Simulation summary

DFT (r2SCAN) predicts that ilmenite-type manganese(II) titanate ((0001) biaxial strain, ε = -4.5%) has a hole mass (harmonic mean over directions) of 2.103 m_e, a largest spin moment on one atom of 4.370 μB, an energy relative to the unstrained cell of 53.65 meV/atom and a mean in-plane stress, positive in tension of -17.99 GPa. In the lab, unstrained MnTiO3 (R-3) shows an ordered moment of 4.529 μB (for Mn, 5 K, neutron powder diffraction). optB88-vdW predicts that MgFBr (P63/mmc) (uniaxial strain ε = +1.2% along [1-100]) (remark: doubtful: the cell may not be fully relaxed) has a hole mass (harmonic mean over directions) of 1.699 m_e, an energy relative to the unstrained cell of -1.719 meV/atom and a uniaxial stress, positive in tension of -0.339 GPa. DFT (PBE) gives ordered PbS0.5Se0.5 (R3m) a hole mass (harmonic mean over directions) of 0.602 m_e. GLLB-SC predicts that Li4NCl (R-3m) (-3% biaxial strain in the (0001) plane, other dimensions held) (remark: doubtful) has a hole mass (harmonic mean over directions) of 1.249 m_e. DFT (PBEsol) predicts that alpha-hexaboron monoxide (remark: doubtful) has a hole mass (harmonic mean over directions) of 0.543 m_e. GLLB-SC gives HfSiC2 (Cm) (+1.2% shear strain between [001] and [010]) a hole mass (harmonic mean over directions) of 1.478 m_e. DFT (PBEsol) gives La2ZnO4 (Cmce) a hole mass (harmonic mean over directions) of 0.749 m_e. DFT (PBEsol) gives BaPbZr2O6 (Amm2) ((100) biaxial strain, ε = -2%) (remark: doubtful) a hole mass (harmonic mean over directions) of 1.400 m_e.